DFT results

[PET-OMAD-S+D3(BJ) (machine-learned potential)] GeSbSe (space group Pnna, no. 52) (remark: without LO-TO splitting): highest optical phonon frequency at Γ = 299 cm⁻¹
[PET-OMAD-S+D3(BJ) (machine-learned potential)] H2CdO2 (space group P-3m1), -2.4% biaxial strain in the (0001) plane (remark: without LO-TO splitting): highest optical phonon frequency at Γ = 3635 cm⁻¹; vs experimental value: unstrained H2CdO2 (P-3m1): highest zone-centre phonon = 3607 cm⁻¹ (powder, infrared absorption)
[DFT (PBEsol)] zinc-blende mercuric selenide (space group F4̄3m, no. 216), +2.4% biaxial strain in the (111) plane, other dimensions held (remark: without LO-TO splitting): highest optical phonon frequency at Γ = 116 cm⁻¹; vs experimental value: unstrained HgSe (F-43m): highest zone-centre phonon = 133 cm⁻¹ (90 K, Raman scattering)
[DFT (PBE)] InAl3N4 (space group Pm), on the lattice of InGa3N4 (remark: without LO-TO splitting): highest optical phonon frequency at Γ = 689 cm⁻¹
[PET-MAD-S 1.6+D3(BJ) (machine-learned potential)] SSeSn, freestanding sheet (remark: without LO-TO splitting): highest optical phonon frequency at Γ = 336 cm⁻¹
[DFT (PBEsol)] rock-salt sodium hydride (remark: without LO-TO splitting): highest optical phonon frequency at Γ = 521 cm⁻¹; vs experimental value: highest zone-centre phonon = 500.3 cm⁻¹ (powder, zone-centre TO phonon)
[SevenNet-0+D3(BJ) (machine-learned potential)] BaO₆SrZr₂ (space group Amm2, no. 38) (remark: without LO-TO splitting): highest optical phonon frequency at Γ = 758 cm⁻¹
[PET-OMAD-S (machine-learned potential)] Al₃C₄Ta₂ (space group P6₃/mmc, no. 194) (remark: without LO-TO splitting): highest optical phonon frequency at Γ = 859 cm⁻¹